Calculated properties

| Compound | Symmetry | Case | Theory | Calculated electronic band gap [eV] | lab value |
|---|---|---|---|---|---|
| AlLuTa2O8 | P2 | - | DFT (PBEsol) | 3.6 | - |
| ZnGeN2 | #156 | at the lattice parameters of ZnSiN2 | hybrid DFT (HSE06) | 1.0 | unstrained ZnGeN2 (Pna21): band gap = 3.2 eV (powder, diffuse reflectance at room temperature) |
| ordered Si0.5Ge0.5 | #166 | - | DFT (PBE) | 0.4 | Si0.5Ge0.5 (alloy, amorphous): optical gap = 1.43 eV (film, hydrogenated a-Si,Ge:H, about 50 at.% Ge, magnetron sputtered, Tauc plot) |
| Al2ScP2As | #187 | - | DFT-LDA | 0.2 | - |
| antifluorite Na2O | - | +2.4% [111] uniaxial strain, lateral dimensions fixed | B3LYP | 3.6 | - |
| TaSbO5 | I4mm | - | HSE06@PBE | 3.9 | - |
| Cu2NiIr | #25 | - | DFT (PBE) | 0.0 | - |
| Ta4Sn4C5Ge3 | #156 | - | DFT (PBE) | 0.0 | - |
| Ni4FeMn3 | #123 | (001) in-plane biaxial strain of +1% | DFT (PBEsol) | 0.0 | - |
| Ti2PbSrO6 | #123 | (001) in-plane biaxial strain of -1.2% | DFT (r2SCAN) | 2.3 | Pb0.5Sr0.5TiO3 (alloy): optical gap = 3.55 eV (film) |
| InBNSb | #25 | - | r2SCAN+rVV10 | 0.0 | - |
| Ta2ScLuO8 | #3 | - | r2SCANh | 5.6 | - |
| PtS2 | - | 2D slab | HSE06@PBE | 2.6 | - |
| ZrCdO2Se | #123 | at the lattice parameters of CdTiO2Se | DFT (PBEsol) | 0.0 | - |
| AlGa2InO6 | #146 | (0001) in-plane biaxial strain of -0.5% | rSCAN | 3.1 | - |
| GeBiSbTe4 | - | sheet | DFT (PBE) | 0.4 | - |
| SiSe2 | #122 | - | GW (G₀W₀@PBE) | 3.3 | SiSe2 (phase not stated): band gap = 2.4 eV |
| CuMnTe2 | #164 | at the lattice parameters of MnFeTe2 | DFT (PBE) | 0.0 | - |
| Sn3HfS2Se6 | #156 | - | HSE06@PBE | 1.2 | - |
| ZrTaBa2O6 | #123 | at the lattice parameters of Ba2TaRuO6 | DFT (PBEsol) | 0.0 | - |
| TaWCo3Cu | R3m | +1% biaxial strain in the (0001) plane | DFT (r2SCAN) | 0.0 | - |
| Cu2NBr | #5 | at the lattice parameters of Cu2NCl | DFT (PBEsol) | 0.0 | - |
| VWS3Se | #156 | - | optB88-vdW | 0.0 | - |
| SnZrHfS6 | - | 2D slab, -1.2% equibiaxial in-plane strain | DFT (PBEsol) | 0.7 | - |
| ordered Ge0.1Si0.9 | #119 | under uniaxial strain of +0.8% in the [100] direction | DFT (r2SCAN) | 0.6 | - |
| MnCuO2 | #2 | P = 4.5 GPa | AM05 | 0.5 | - |
| ScTlF4 | #123 | - | DFT-LDA | 4.1 | - |
| SnGeSi2O8 | #5 | (001) in-plane biaxial strain of +2.4% | DFT (PBEsol) | 3.4 | - |
| δ-GaSe | - | under uniaxial strain of -0.5% in the [11-20] direction | HSE06@PBE | 1.7 | GaSe (P63mc): band gap = 2.3 eV (film, 3 layers, 77 K, scanning tunnelling spectroscopy) |
| PtSnS4 | - | 2D slab | DFT (PBEsol) | 1.2 | - |
| ZnCuO2 | #115 | (001) in-plane biaxial strain of +3% | DFT (r2SCAN) | 0.0 | - |
| CsMnAs2Te7 | C2 | - | DFT (PBE) | 0.0 | - |